Computed values

Within DFT (LDA), BaNiO2 (Cmcm) is found to have a volume of 14.8 Å³/atom. In experiments on it, the volume is 15.66 Å³/atom (diffraction). V$_2$W$_2$CN (No. 119) was studied in DFT (LDA) (remark: doubtful: it includes the strain energy of another functional's geometry), where its formation energy equals -0.52 eV/atom.